Compound; Space group; Case; Method; Remark; Result; experiment
tetragonal Rb₂TiTe₅; I4/mcm, tetragonal; -; G0W0@r2SCAN; -; "electron energy at the onset of rapid impact ionization from G0W0 3.6 eV; onset energy of fast impact ionization for holes (G0W0) 2.6 eV; one-shot GW lifetime of electrons 15 eV above the bottom of the conduction band 0.43 fs; calculated E_g (G0W0, as used in the ionization rates) 1.35 eV"; -
CuPt-ordered Ga₀.₅Al₀.₅As(112̄0) surface; -; -; r2SCAN; -; surface energy per unit area 0.79 J/m^2; -
hexagonal Tc; P6₃/mmc, hexagonal; -; HSE06; -; calculated bandgap energy 0.00 eV; Tc (hcp, P63/mmc): band gap 0 eV (a metal, no gap)
orthorhombic ZnAlGeN₃; C222₁, orthorhombic; -; r2SCAN; -; heat of formation -0.75 eV/atom; -
Pb4Te2SeS; R-3m; temperature: 300, bands: hse06, carriers: electrons, doping: 19; AMSET without the carriers' screening of phonons (r2SCAN's bands fitted to HSE06's, with spin-orbit coupling); -; "thermoelectric power from AMSET for 10¹⁹ electrons/cm³ at 300 K -113 μV K⁻¹; AMSET power factor at 300 K and optimal electron doping 9.9 μW/(cm K²); AMSET power factor at 300 K and optimal electron doping along the most favourable axis 9.9 μW/(cm K²); AMSET peak σS² along the most favourable axis divided by σS² along the least favourable axis at equal n-type doping and 300 K 1.0; peak n-type ZT at 300 K with an assumed lattice thermal conductivity 0.24"; -
trigonal HgSb₂; P3̄m1, trigonal; -; r2SCAN+rVV10; -; "Drude plasma frequency for E ∥ a 5.47 eV; plasma frequency ω_p along b 5.47 eV; plasma frequency for light polarized along c 6.19 eV; free-carrier plasma frequency along the direction where it is highest 6.19 eV"; -
CrTiNbO6; P312; -; r2SCAN; -; "max. atomic moment 2.32 μ_B; spontaneous magnetization 0.00 T; energy advantage of parallel spin alignment over the best alternative arrangement -3 meV per magnetic atom"; -
Ba3Ti2O7; Fmm2; -; r2SCAN; -; "maximum electromechanical coupling coefficient k_t² 33.5 %; largest d_33 over all crystal orientations 64.7 pC/N; maximum longitudinal piezoelectric stress coefficient 4.88 C/m2; maximum e31,f 4.55 C/m2; g_33,max 92.9 mV m/N; highest thin-film figure of merit for energy harvesting (e31,f²/ε) 30.1 GPa"; -
trigonal Cs₂PdC₂; P3̄m1, trigonal; temperature: 600, bands: hse06, carriers: electrons, doping: 19; perturbation theory (r2SCAN); -; ε_∞ used in AMSET 4.9; -
rhombohedral Ba₂AuAs; R3̄m, rhombohedral; -; Boltzmann equation in r2SCAN+rVV10; -; "off-diagonal share of the lattice thermal conductivity at 300 K from r2SCAN Boltzmann transport 5.43 %; anisotropy factor κ_lat(max)/κ_lat(min) at T = 300 K from the BTE with the r2SCAN meta-GGA 1.15; smallest eigenvalue of the κ_L tensor at 300 K (r2SCAN-BTE) 1.27 W m⁻¹ K⁻¹; average relative linewidth ⟨Γ/ω⟩ at 300 K from the r2SCAN phonon Boltzmann equation 2.76 %; average lattice thermal conductivity at 300 K (r2SCAN+rVV10) 1.4 W m⁻¹ K⁻¹"; -
tetragonal KNa₄Ca₄(AsO₄)₄F; I4/m, tetragonal; -; r2SCAN; -; "shear modulus G 32 GPa; Young modulus 82 GPa"; -
tetragonal Rb₂Li₂Mg₃H₂F₈; I4/mmm, tetragonal; -; r2SCAN+rVV10; -; heat of formation -2.89 eV/atom; -
orthorhombic CaSnN₂; Pca2₁, orthorhombic; -; HSE06; -; calculated bandgap energy 2.14 eV; CaSnN2 (R-3m): band gap 2.3 eV (UV-vis diffuse reflectance)
tetragonal CuAl₃Sb₂Te₂; P4̄m2, tetragonal; -; r2SCAN; -; r2SCAN Boltzmann-transport lattice thermal conductivity κ_l along the best-conducting direction at 300 K 16.07 W m⁻¹ K⁻¹; -
triclinic ordered Bi₂Zr₀.₇₅Ti₁.₂₅O₇; P1, triclinic; -; r2SCANh; without LO-TO splitting; highest optical phonon frequency at Γ 782 1/cm; -
rutile SnO₂; -; -; HSE06; -; "HSE06 integrated intensity of the strongest infrared band 875 km/mol per formula unit; total IR intensity per unit volume (HSE06) 63.36 km/mol per Å³; strongest IR line intensity normalized to the sum of all IR intensities, calculated with HSE06 38 %; highest Γ-point phonon frequency without LO–TO splitting (HSE06) 775 1/cm"; highest zone-centre phonon 776 cm⁻¹ (rutile, B2g Raman)
orthorhombic TiVB₂; Pmma, orthorhombic; -; PBEsol; -; "shear modulus G 213 GPa; Young modulus 497 GPa"; -
cubic Zn₃BeSe₄; P4̄3m, cubic; -; r2SCAN+rVV10; -; bulk modulus 71 GPa; -
Se2S; P2/c; -; r2SCAN; -; V/N 29.8 Å³/atom; -
cubic Zr₃Ag; Fm3̄m, cubic; -; r2SCAN+rVV10; -; heat of formation 0.15 eV/atom; -
Ca2InAl2Si3O12F; P21/m; -; r2SCAN; -; heat of formation -3.13 eV/atom; -
tetragonal ordered LiIn₀.₁₂₅Ga₀.₈₇₅Te₂; P4̄, tetragonal; gap: own, wavelength: 248, period: 100, width: 30, height: 150; Meep, on r2SCAN+rVV10; -; "polarization extinction ratio (PER) of the wire grid at 248 nm 43.8 dB; wire-grid polarizer transmittance at 248 nm 42 %"; -
orthorhombic ZnIrSbSeS; Pca2₁, orthorhombic; wavelength: 430, thickness: 500, diameter: 20, bias: 1.2, gap: HSE06, bands: semilocal; a photodiode's simulation (drift-diffusion, with HSE06's gap and AMSET on r2SCAN's bands); -; "photodiode 3 dB bandwidth 8.17 GHz; quantum efficiency at a wavelength of 430 nm 100 %; bandwidth × quantum efficiency 8.17 GHz; saturation photocurrent per unit area 1422.9 A/cm²"; -
orthorhombic K₃TeSe₂Cl(122) surface; Amm2, orthorhombic; -; r2SCAN+rVV10; -; surface energy per unit area 0.31 J/m^2; -
hexagonal Mn₂IrBe₃; P6₃/mmc, hexagonal; -; r2SCAN; -; heat of formation -0.38 eV/atom; -
K2NiH4; I4/mmm; -; HSE06; -; calculated bandgap energy 3.07 eV; -
trigonal Hf₂ZrInB₄; P3m1, trigonal; -; r2SCAN; -; V/N 13.1 Å³/atom; -
tetragonal Sc₁₃Os₃Te₈; P4̄n2, tetragonal; -; r2SCAN+rVV10; -; "shear modulus G 40 GPa; Young modulus 101 GPa"; -
TaSbO4; Pna21; -; MPB, on r2SCAN with the gap of HSE06; -; smallest distance between the centers of two waveguides for 450 nm light 571 nm; -
tetragonal In₄GeTe₅; I4/m, tetragonal; -; r2SCAN+rVV10, for the best-conducting or the mean polarisation; above a zero of ε1 at 1.55 eV that is too damped to count; energy of the lowest-lying plasmon mode for the most conducting or the mean polarization 14.41 eV; -
orthorhombic Nd₂Zn₆PbGe₂(102) surface; Amm2, orthorhombic; -; r2SCAN; -; surface energy per unit area 0.83 J/m^2; -
h-BN; P6₃/mmc, hexagonal; -; r2SCAN+rVV10; -; bulk modulus 145 GPa; bulk modulus 36.5 GPa (hexagonal)